Simulation summary

| Compound | Space group | Case | Method | Remark | Average volume per atom [Å³ per atom] | expt. |
|---|---|---|---|---|---|---|
| In8CuAg3 | C222 | uniaxial strain ε = -2.4% along [100] | PET-OMat-S (machine-learned potential) | doubtful: it relaxed to a cell whose proportions differ from the given one's by over 8% | 23 | - |
| brookite titanium(IV) oxide | Pbca | (001) biaxial strain, ε = +1% | SevenNet-0 (machine-learned potential) | - | 11 | unstrained TiO2 (Pbca): volume 10.72 Å³/atom (diffraction) |
| ordered Cd0.8Zn0.2Te | Imm2 | (001) biaxial strain, ε = -1.5% | Stillinger-Weber (force field) | - | 32 | - |
| FeBa3Ge5O14 | P1 | - | PBE+U | - | 15 | - |